{"compound": "Au3Ag3Sn2", "space_group": "Amm2", "system": "-3.6% biaxial strain in the (001) plane", "method": "LDA", "N(E) within ~0.2 eV of EF [states/eV per atom]": 0.243, "mean biaxial stress (tension positive) [GPa]": -4.244}
{"compound": "monoclinic Fe₂O₈Te₃", "space_group": "C2/c", "method": "PBE+U", "mean atomic volume [A^3/atom]": 16}
{"compound": "orthorhombic Ag₅NiSn₂", "space_group": "Pmm2", "system": "ε_[100] = -2%, uniaxial", "method": "PET-OMat-S (machine-learned potential)", "strain energy Es [meV/atom]": 1.507, "uniaxial stress (+ tensile, − compressive) [GPa]": -1.353}
{"compound": "wurtzite InSb", "system": "ε_[11̄00] = -0.75%, uniaxial", "method": "LDA", "mean atomic volume [A^3/atom]": 34, "expt.": "unstrained InSb (F-43m): volume 33.98 Å³/atom (diffraction)"}